DFT results

Calculations on a (110) slab of thortveitite-type scandium pyrogermanate [#12] (15.4 Å thick) with DFT-HSE06 yield a mean nearest-neighbour (NN) spacing of 1.800 Å, a slab thickness between the outermost nuclei of 14.65 Å and a min. internuclear distance of 1.716 Å.
With DFT-PBEsol, we obtain for a neutral indium vacancy (next to 2 As and 2 P) in monoclinic In2Ga4PAs5 [#8] (36-atom host supercell) a calculated largest gap near EF of 0.308 eV and a calculated HOMO-LUMO energy gap ΔEHL of 0.000 eV.
With HISS, we obtain for a (100) slab of tetragonal plutonium oxyfluoride (PuOF) [#129] (5.9 Å thick) a valence band maximum below the vacuum level of 3.63 eV.
Calculations on tetragonal KCl2F [#123] with DFT-r2SCAN (remark: doubtful) yield a reciprocal of the direction-averaged inverse hole effective mass of 2.145 m_0.
Calculations on rhombohedral AuCu2Sn3 [#167] with DFT-PBEsol yield an electronic density of states near the Fermi level (within about 0.4 eV) of 0.336 states/eV per atom.
Calculations on hexagonal Pd2Au3AgIn3 [#189] with r2SCAN+rVV10 yield an electronic density of states near the Fermi level (within about 0.4 eV) of 0.326 states/eV per atom.
Calculations on a (110) slab of tetragonal Ag4Al [#87] (9.0 Å thick) with TASK (remark: doubtful) yield an E_vac − EF of 3.51 eV.
With DFT-HSE06, we obtain for an antimony dopant on a tantalum site in C15 TaV2 (1 out of 8) an electronic density of states near the Fermi level (within about 0.4 eV) of 0.842 states/eV per atom.
Calculations on tetragonal AgCuZnGeTe4 [#82] with DFT-r2SCAN yield an a-axis length of 6.131 Å and a lattice constant c of 12.29 Å.
With DFT-HSE06, we obtain for the (010) surface of TaVWSi6 [Fmm2] (11.9 Å film) (remark: doubtful: it includes the strain energy of another functional's geometry) a specific surface energy of 2.32 J/m².
With DFT-r2SCAN, we obtain for an antimony dopant on a zirconium site in tetragonal zirconium orthosilicate (ZrSiO4) [#141] (1 out of 8) a total magnetization of the cell of 1 μB and a maximum spin magnetic moment on a single atom of 0.271 μB.
Calculations on the (110) surface of FeCo2Ga [Fm-3m] (6.0 Å film) with DFT-HSE06 yield a calculated band gap of 0.00 eV. Experimentally, bulk FeCo2Ga (Fm-3m) has a band gap of 0 eV (metallic, no gap).